Calculated properties

DFT-PBEsol predicts that AgCuIn2Se4 (I-4) (at 4 GPa) has a calculated VBM–CBM gap of 0.00 eV. Measurements on AgCuIn2Se4 (alloy, I-42d) find a band gap of 1.09 eV (film, 300 K, optical transmission).
DFT-PBEsol predicts that Mo4W3Ta (#47) has a formation enthalpy of -0.08 eV/atom.